| crystal | symmetry | system | theory | remark | result | measured |
|---|---|---|---|---|---|---|
| Zr2WTiSe8 | - | 2D sheet | WC | doubtful | electronic density of states near the Fermi level (within about 0.2 eV) 0.478 states/eV per atom | - |
| Mn2AlSb | P21, monoclinic | +2% uniaxial strain along [001] | DFT (PBEsol) | - | magnetic moment 1.08 μB per atom | - |
| FeCoNi | I4mm | - | EAM (force field) | without LO-TO splitting | highest optical phonon frequency at Γ 273 cm⁻¹ | - |
| V2MoO8 | - | 2D sheet, +0.5% uniaxial strain along a shortest lattice vector | DFT (PBE) | - | computed band gap 1.24 eV | - |
| Hf3N4 | I-43d | - | DFT (PBE) | - | atomic volume 15.7 Å³ per atom | - |
| L10 FePd | - | - | DFT (r2SCAN) | - | magnetic moment 1.74 μB per atom | Fe0.5Pd0.5 (alloy, Fm-3m): saturation moment per atom 1.604 μB |
| ordered In0.5Ga0.5N | Cm, monoclinic | +2.4% biaxial strain in the (010) plane | SCAN | - | computed band gap 0.43 eV | In0.5Ga0.5N (alloy, wurtzite, P63mc): band gap 1.75 eV (film, 295 K, optical absorption) |
| defect chalcopyrite HgAl2S4 | - | on the lattice of HgGa2S4 | HSE06@PBE | - | computed direct band gap 3.207 eV | - |
| Zr3CN | R-3, rhombohedral | -1.6% uniaxial strain along [0001] | DFT (PBE) | - | electronic density of states near the Fermi level (within about 0.2 eV) 0.736 states/eV per atom | - |
| ordered Si0.5Ge0.5 | P63/mmc, hexagonal | - | LAK | doubtful: it includes the strain energy of another functional's geometry | energy relative to the Cm phase 598.5 meV/atom | - |
| LiInB2C2 | Imm2 | - | PET-OMAD-S (machine-learned potential) | - | atomic volume 11.7 Å³ per atom | - |
| ordered GeSe0.5Te0.5 | - | 2D sheet, +3% biaxial strain in its plane | r2SCAN+rVV10 | - | mean nearest-neighbour (NN) spacing 2.612 Å; geometric thickness (center to center of the outermost atoms) 8.742 Å; minimum first-shell distance around Se 2.522 Å; longest Se–X distance (X = first-shell neighbor) 2.658 Å | - |